DFT results

a Ga2InBAs4(11-20) slab (No. 160) (9.8 Å film) was studied in GGA-PBEsol, where its theoretical VBM–CBM gap equals 0.49 eV.
Within LDA, an Al3PAsSb(110) slab (No. 20) (11.0 Å film) is found to have a theoretical VBM–CBM gap of 0.34 eV.
InKI3 (No. 146) was studied in HSE, where its theoretical VBM–CBM gap equals 1.44 eV.
Within r²SCAN, BaSiTe3 (P-1) is found to have a theoretical VBM–CBM gap of 1.42 eV.
a HgCs2F6(110) slab (No. 225) (9.6 Å film) was studied in HSE, where its theoretical VBM–CBM gap equals 0.00 eV.
Within PBEsol+DMFT, a ZnAu2Mn(110) slab (No. 225) (6.6 Å film) is found to have a theoretical VBM–CBM gap of 0.00 eV.
a NiPd2(100) slab (No. 12) (9.8 Å film) was studied in r²SCAN, where its theoretical VBM–CBM gap equals 0.00 eV.
Within HSE, GaZn8Ca2Sr (No. 166) is found to have a theoretical VBM–CBM gap of 0.00 eV.
an AuMn2N(11-20) slab (No. 166) (5.7 Å film) was studied in GGA-PBEsol, where its theoretical VBM–CBM gap equals 0.00 eV.
Within MVS, a dicalcium silicate(001) slab (No. 15) (8.9 Å film) is found to have a theoretical VBM–CBM gap of 5.01 eV.
Within optPBE-vdW, a ZrNiAl-type AlPdGd(10-10) slab (6.2 Å film) is found to have a theoretical VBM–CBM gap of 0.00 eV.
Experiment gives bulk CoI2O6 (P21) a band gap of 3.7 eV (powder, optical absorption edge). a CoI2O6(001) slab (No. 4) (9.3 Å film) was studied in HSE, where its theoretical VBM–CBM gap equals 4.44 eV.
Within HSE06+D3, an isolated sheet of BiInS (No. 12) (2 layers) is found to have a theoretical VBM–CBM gap of 1.57 eV.
Within HSE, a pyrite-type SnN2(001) slab (12.7 Å film) is found to have a theoretical VBM–CBM gap of 1.23 eV.
a Ru2Sc3Mg(110) slab (No. 123) (6.8 Å film) was studied in HISS, where its theoretical VBM–CBM gap equals 0.00 eV.
Within HSE, a dibarium silicide(001) slab (No. 62) (5.0 Å film) (remark: doubtful: the gap is so narrow that the bands may be crossed or inverted) is found to have a theoretical VBM–CBM gap of 0.14 eV.
an AgBa2Si(11-20) slab (No. 160) (9.1 Å film) was studied in BEEF-vdW, where its theoretical VBM–CBM gap equals 0.00 eV.
The (10-11) surface of Pt3Ag2 (R-3m) (7.2 Å film) was studied in vdW-DF-C09, where its theoretical VBM–CBM gap equals 0.00 eV.
LiScF4 (I41/a) was studied in r²SCAN, where its theoretical VBM–CBM gap equals 7.00 eV.
Within HSE, Ni2BaGe (No. 194) is found to have a theoretical VBM–CBM gap of 0.00 eV.
InCuCoNb (No. 216) was studied in SCAN+rVV10, where its theoretical VBM–CBM gap equals 0.16 eV.
In the lab, bulk HfO2 (phase not stated) shows a band gap of 5.8 eV (approximate). The (110) surface of HfO2 (Pca21) (10.9 Å film) was studied in HISS, where its theoretical VBM–CBM gap equals 5.89 eV.
Cd2BaRb2Se2S2 (No. 8) was studied in HSE, where its theoretical VBM–CBM gap equals 2.41 eV.
Within HSE, a Ni3Mo(10-10) slab (No. 194) (8.7 Å film) is found to have a theoretical VBM–CBM gap of 0.00 eV.